With DFT-PBEsol, we obtain for beta-ZnNi in Pm-3m a V/N of 11.5 Å³ per atom. Measurements on ZnNi (Pm-3m) find a volume of 12.30 Å³/atom (diffraction).
With PBE+D3(BJ), we obtain for 3R-CaSi2 (+2.4% [11-20] uniaxial strain) a V/N of 21.9 Å³ per atom. Experimentally, unstrained CaSi2 (P-3m1) has a volume of 22.25 Å³/atom (diffraction).